DFT results

- ZrGeSiO6 (P2), fixed TiGeSiO6 cell: rSCAN (remark: doubtful) hole mass (harmonic mean over directions) 2.418 m_e
- Ga2AsBi (P-4m2): LDA density of states within about 0.2 eV of the Fermi level 0.425 states/eV per atom
- rock-salt NaBr (Fm-3m): GW (G0W0@PBE) theoretical band gap 6.8 eV; vs experiment: band gap 7.1 eV
- Pd4Se3S5 (R3), (0001)-plane biaxial strain: -0.8%: r2SCAN strain normal to the (0001) plane 0.839 %
- TaW2Mo2C5 (P-6m2), P-6m2 site ordering, fraction of unlike pairs = 13%: r2SCAN (remark: doubtful: it includes the strain energy of another functional's geometry) energy relative to the P3m1 order with 20% unlike pairs -0.354 meV/atom
- Hf2S2SeTe, 2D sheet: PBE electron affinity 4.8 eV
- LuCuO2 (R-3m), at 1.5 GPa: AM05 volume 14 Å³/atom
- BP (P-6m2): rev-vdW-DF2 density 2.175 g/cm³, mean distance to the nearest neighbour 1.853 Å, lattice constant a 3.210 Å, lattice constant c 7.151 Å, mean distance from the P site to its 3 nearest neighbours 1.853 Å; vs experiment: BP (sphalerite, F-43m): density 2.89 g/cm³ (300 K, pycnometry)
- CoFe (Pm-3m): RPBE net moment 2.3 μB/atom; vs experiment: saturation moment per atom 2.42 μB (magnetization)
- B2NP (P3m1), -0.5% uniaxial strain along [1-100]: PBEsol volume 9 Å³/atom
- HAsSe3 (R-3): r2SCAN (remark: doubtful: it includes the strain energy of another functional's geometry) energy of formation 0.3 eV/atom
- thiogallate-type CdAl2S4: SCAN volume 23 Å³/atom; vs experiment: volume 22.82 Å³/atom (diffraction)
- MoS2, sheet, +2.4% biaxial strain in its plane: PET-OMat-S (machine-learned potential) energy relative to the unstrained cell 15.87 meV/atom, mean in-plane stress, positive in tension 3.479 N/m
- monoclinic HfO2 (P21/c), (001)-plane biaxial strain: -2.4%: PBEsol mean in-plane stress, positive in tension -11.00 GPa
- TaTi3Si4 (Pmmm): PBEsol volume 14 Å³/atom
- Cd3S2Te (I-4m2): PBE elastic constant C33 55.94 GPa, elastic constant C44 20.67 GPa, Poisson's ratio (Hill average) 0.349, longitudinal speed of sound in a polycrystal 3.640 km/s, transverse speed of sound in a polycrystal 1.752 km/s, elastic Debye temperature 190.5 K
- HfTa2NbN4 (Cmmm): PBE longest distance from Nb to its first shell of neighbours 2.242 Å
- WCr3O8 (Pm), -1.5% biaxial (001) strain at constant perpendicular cell length: PBE mean distance to the nearest neighbour 1.896 Å, shortest distance from O to its first shell of neighbours 1.835 Å, longest distance from O to its first shell of neighbours 2.087 Å
- AsTaF8 (Cmmm), 1 GPa: PBE+D3(BJ) lattice constant a 5.835 Å, lattice constant b 7.278 Å, lattice constant c 6.781 Å, density 4.704 g/cm³, mean distance to the nearest neighbour 1.905 Å, shortest distance from Ta to its first shell of neighbours 1.890 Å
- WMoTe4, 2D sheet: r2SCAN ionization energy 4.9 eV
- GaScAl2O6 (R3), -2.25% biaxial strain in the (0001) plane, other dimensions held: PBEsol hole mass (harmonic mean over directions) 1.581 m_e, energy relative to the unstrained cell 18.89 meV/atom, mean in-plane stress, positive in tension -14.03 GPa
- PbTi2ZrS6 (P4/mmm): LDA (remark: doubtful: it includes the strain energy of another functional's geometry) energy of formation -1.0 eV/atom
- GeSi3O8 (C2), (001)-plane biaxial strain: -1%: GLLB-SC hole mass (harmonic mean over directions) 2.760 m_e
- Hg6S5Se (P3m1): MACE-MPA-0 (machine-learned potential) shear modulus (Hill average) 14.38 GPa, Young's modulus (Hill average) 39.08 GPa, elastic constant C11 66.23 GPa, elastic constant C12 39.90 GPa, elastic constant C13 31.13 GPa, elastic constant C33 79.45 GPa